{"formula": "Ni7Al", "sg": "I4/mmm", "case": "+0.75% biaxial strain in the (100) plane", "xc": "EAM (force field)", "remark": "without LO-TO splitting", "highest-frequency Γ mode without LO–TO splitting [cm⁻¹]": 365}
{"formula": "orthorhombic Be2Cd2STe3", "sg": "Pmm2", "xc": "PET-MAD-S 1.6 (machine-learned potential)", "remark": "without LO-TO splitting", "highest-frequency Γ mode without LO–TO splitting [cm⁻¹]": 484}
{"formula": "BaS", "sg": "R3m", "xc": "DFT (r2SCAN)", "remark": "without LO-TO splitting", "highest-frequency Γ mode without LO–TO splitting [cm⁻¹]": 243, "lab value": "BaS (Fm-3m): highest zone-centre phonon 150 cm⁻¹ (infrared reflection TO mode)"}
{"formula": "cubic Co4Ge4NbTa3", "sg": "P-43m", "case": "+1% [110] uniaxial strain", "xc": "MACE-MPA-0+D3(BJ) (machine-learned potential)", "remark": "without LO-TO splitting", "highest-frequency Γ mode without LO–TO splitting [cm⁻¹]": 259}